Calculated properties

NbTi2C2Si (space group P-6m2) / DFT-PBE / ΔEf -0.80 eV per atom
V3BiSb (vanadium bismuth antimonide) (space group R-3m) / PET-OMat-S (machine-learned potential) / mean atomic volume 18.4 Å3/atom
Lu (space group P63/mmc), at 6 GPa / DFT-PBEsol / density of states N(E) averaged over approximately EF ± 0.2 eV 1.549 states/eV per atom / ħω_p (directional average) 4.891 eV / free-carrier plasma energy in the ab plane 4.183 eV / ħω_p,c 6.065 eV / ρ0λ averaged over transport directions 8.431 10⁻¹⁶ Ω m² / (ρλ)_ab 11.66 10⁻¹⁶ Ω m²
PbSnO2Se (space group P4/mmm) / SevenNet-l3i5 (machine-learned potential) / bulk elastic modulus 81 GPa
Ag2PbGeS4 (space group Fmm2) / HSE06@PBE / computed band gap Eg 1.74 eV; vs expt.: Ag2PbGeS4 (Ama2): band gap = 1.82 eV (absorption onset)
AgGaO2 (silver gallate) (space group R3m) / DFT-PBEsol / avg. Fermi velocity vF 1.309 10⁵ m/s
YCr5Fe7 intermetallic (space group Imm2), (001) in-plane biaxial strain of +2% / DFT-PBEsol / density of states N(E) averaged over approximately EF ± 0.4 eV 1.174 states/eV per atom / DOS spin polarization near EF -4.45 % / maximum site-projected spin moment 1.772 μ_B / strain energy 10.54 meV/atom / mean biaxial stress (tension positive) 6.904 GPa
MnS (manganous sulfide) (space group Cmc21), cell parameters taken from MnSe / DFT-PBE / maximum site-projected spin moment 4.695 μ_B; vs expt.: unstrained MnS (α, Fm-3m): ordered moment = 5 μB (for Mn, low temperature, neutron diffraction)